Computed values

We ran r2SCAN meta-GGA on NaTlCrCl4 [Pmmm, #47] and found that its largest atom-resolved magnetic moment is 3.35 μB, its saturation magnetization is 0.00 T and its energy of the lowest non-ferromagnetic order relative to the ferromagnetic state is -14 meV per magnetic atom.
When CaFeC2 [Amm2, #38] is calculated with r2SCAN meta-GGA, the largest atom-resolved magnetic moment is 2.30 μB, the saturation magnetization is 0.00 T and the energy of the lowest non-ferromagnetic order relative to the ferromagnetic state is -15.5 meV per magnetic atom.
We ran r2SCAN meta-GGA on UCo3NiB [P6/mmm] and found that its largest atom-resolved magnetic moment is 1.97 μB, its saturation magnetization is 0.05 T and its magnitude of the spin polarisation P at the Fermi energy is 45 %.
We ran GGA-PBE on Co6PtGe [Pmm2, #25] and found that its largest atom-resolved magnetic moment is 1.61 μB, its saturation magnetization is 1.15 T, its magnitude of the spin polarisation P at the Fermi energy is 63 % and its energy of the lowest non-ferromagnetic order relative to the ferromagnetic state is 60 meV per magnetic atom.
We ran r2SCAN meta-GGA on K3Co4F13 [I4/mmm, #139] and found that its largest atom-resolved magnetic moment is 2.85 μB and its saturation magnetization is 0.00 T.
We ran r2SCAN+U on Sr3Pb2Mn5O15 [P4/mmm] and found that its largest atom-resolved magnetic moment is 2.51 μB, its saturation magnetization is 0.00 T and its energy of the lowest non-ferromagnetic order relative to the ferromagnetic state is -35 meV per magnetic atom.
When SrMnO3 (Pm-3m) is measured, the ordered moment is 2.6 μB (for Mn, 77 K, neutron diffraction). We ran r2SCAN+U on SrMnO3 [R-3m, #166] (remark: the magnetic order is undecided) and found that its largest atom-resolved magnetic moment is 2.59 μB, its saturation magnetization is 0.00 T and its energy of the lowest non-ferromagnetic order relative to the ferromagnetic state is -1.6 meV per magnetic atom.
When Mn14Ni8Si7 [Fm-3m, #225] is calculated with r2SCAN+rVV10 (remark: the magnetic order is undecided), the largest atom-resolved magnetic moment is 3.92 μB, the saturation magnetization is 1.60 T and the magnitude of the spin polarisation P at the Fermi energy is 2 %.